First-principles data

| Compound | Space group | Method | Mean atomic volume [Å^3/atom] | measured |
|---|---|---|---|---|
| Nb3Sb | Pm-3n | rSCAN | 18.6 | volume = 18.24 Å³/atom (diffraction) |
| Li2LuBiS4 | C2/m, #12 | PET-MAD-S 1.6 (machine-learned potential) | 20.4 | - |
| α-SnO | P4/nmm | LDA | 16.9 | volume = 18.13 Å³/atom (296 K, diffraction) |
| NiAuSn8 | C222 | r2SCAN | 24.1 | - |
| CuBiOTe | P4/nmm, #129 | PET-OMat-S (machine-learned potential) | 20.0 | - |
| MoNbO4 | P-421m, #113 | LDA | 11.1 | - |
| B3As2Sb | Imm2, #44 | LDA | 14.7 | - |
| V6SnSi | Pm-3 | PET-OMat-S (machine-learned potential) | 14.2 | - |
| Cd4S3Te | P3m1, #156 | PBEsol | 27.0 | - |
| LiI (lithium iodide) | Fm-3m, #225 | PBEsol | 25.7 | volume = 27.00 Å³/atom (diffraction) |
| α-quartz germania | - | MACE-MPA-0 (machine-learned potential) | 14.4 | volume = 13.53 Å³/atom (diffraction) |
| Ba2ZrSi2O8 | P4bm, #100 | LDA | 14.7 | - |